Computed values

According to RPBE, yttrium iron garnet (Fe5O12Y3) (remark: of the electrons alone, at long wavelengths) has a refractive index of 2.91 and a birefringence of 0.000. Experimentally, it has a refractive index of 2.22 (single crystal, at 1153 nm).

At the LDA level, EuAuSb (P63/mmc) shows a net moment of 2.33 μB/atom. In the lab, EuAuSb (P63/mmc) shows a saturation moment per atom of 2.28 μB (single crystal, in a saturating field, along c, Isothermal magnetization at 2 K).

At the LDA level, GeLi2O3 (Cmc2_1) shows an energy of formation of -2.23 eV/atom.

At the r2SCANh level, cubic SnTe (remark: negative for an imaginary frequency, so the structure is unstable in this method; without LO-TO splitting) shows a top optical phonon of -66 cm-1. Experiment gives it a zone-centre TO phonon of 3.2 meV (rock salt, 4 K).

At the PBE0 level, L12 Rh3Sc shows a lattice constant a of 3.884 Å. In the lab, it shows a = 3.903 Å (polycrystal).

According to HSE06, AlVTe2O8 (P21/c) has a calculated least direct gap of 4.32 eV. Measurements on AlVTe2O8 (P21/c) find a band gap of 2.9 eV (UV-vis diffuse reflectance).

At the B3LYP level, InP shows a volume of 26.8 Å³/atom. Experimentally, it has a volume of 25.03 Å³/atom (diffraction).

According to HSE06, CdCl2-type Cl2Co (on the r2SCAN+U+rVV10 structure) (remark: on the structure from r²SCAN+U+rVV10, of the electrons alone, at long wavelengths) has a refractive index of 1.85 and a birefringence of 0.192. In experiments on it, the refractive index is 1.51 (at 630 nm).

At the SCAN level, La5Ge3 (P63/mcm) shows an energy of formation of -0.79 eV/atom.

At the HSEsol level, As2Na2OTi2 (I4/mmm) shows a volume of 17.5 Å³/atom.

At the r2SCAN level, tetragonal Mn2Sb (P4/nmm) shows an energy of formation of -0.17 eV/atom. In the lab, it shows a formation enthalpy of -7.8 kcal/mol, or -0.113 eV/atom (298 K).

At the HSEsol level, CGeV2 MAX phase shows a bulk modulus of 229 GPa. Experiment gives CGeV2 (P63/mmc) a bulk modulus of 165 GPa (MAX phase).

According to RPBE, rock-salt BaSe (Fm-3m) has a static permittivity of 15.4. As measured, it has a static permittivity of 10.7.

According to CAM-B3LYP, rock-salt NaBr (Fm-3m) (on the r2SCAN+rVV10 structure) has a calculated band gap of 8.31 eV. In the lab, it shows a band gap of 7.5 eV (NaCl structure).

According to G₀W₀@r2SCAN, Cl2NbS2 (C2/m) (on the r2SCAN+rVV10 structure) has a calculated least direct gap of 2.85 eV.

According to PBE, BiErPd (F-43m) has an energy of formation of -0.93 eV/atom.

At the B3LYP level, orthorhombic FeO3Yb shows a calculated least direct gap of 3.26 eV. Experiment gives it an optical gap of 2.1 eV (orthorhombic).

At the B3LYP level, La3S4 (I-43d) shows an energy of formation of -2.38 eV/atom. Measurements on it find a formation enthalpy of -401 kcal/mol (298 K).

According to LAK, BiTeI (P3m1) has a lattice constant a of 4.507 Å and a lattice constant c of 7.207 Å. In the lab, it shows a = 4.31, c = 6.83 Å (CdI2 type (C6)).

According to BEEF-vdW, gamma'-CMo (P6_3/mmc) has an energy of formation of 0.11 eV/atom. When CMo (phase not stated) is measured, the formation enthalpy is -2 kcal/mol, or -0.0434 eV/atom (298 K).

At the BEEF-vdW level, B2 MgY shows an energy of formation of -0.11 eV/atom. In experiments on MgY (Pm-3m), the formation enthalpy is -25.2 kJ/mol (powder).

At the vdW-DF2 level, orthorhombic O3PrSc shows a volume of 14.0 Å³/atom. Experiment gives O3PrSc (Pnma) a volume of 13.01 Å³/atom (298 K, diffraction).

At the r2SCAN+D4 level, B3Ca4GdO10 (Cm) shows a volume of 12.4 Å³/atom. In the lab, it shows a volume of 12.49 Å³/atom (diffraction).

At the revTPSS level, MnSiO3 (P21/c) shows an energy of formation of -2.25 eV/atom. In experiments on MnSiO3 (P-1), the formation enthalpy is -2.738 eV/atom (298 K).

According to r2SCAN+rVV10, corrected for spin-orbit coupling, stannite CdCu2Se4Sn has an energy of formation of -0.43 eV/atom.

At the r2SCAN0 level, Cr5Ge3 (I4/mcm) shows a spin moment of Cr of 3.71 μB.

According to r2SCAN, rock-salt BaS (Fm-3m) has a volume of 33.5 Å³/atom. In the lab, it shows a volume of 32.58 Å³/atom (diffraction).

At the r2SCAN+rVV10 level, CaMn2O4 (Pbcm) shows a calculated least direct gap of 1.88 eV.

According to r2SCAN+rVV10, orthorhombic GeS (Pnma) has a static permittivity of 17.9. In experiments on it, the static permittivity is 25.1 (along c).

According to revPBE, Al2FeO4 spinel has a volume of 10.1 Å³/atom. Measurements on it find a volume of 9.69 Å³/atom (diffraction).

At the r2SCAN+rVV10 level, L21-AlNi2Ti shows a volume of 12.4 Å³/atom.

At the BEEF-vdW level, CuRbS3Zr (Cmcm) shows a volume of 23.5 Å³/atom.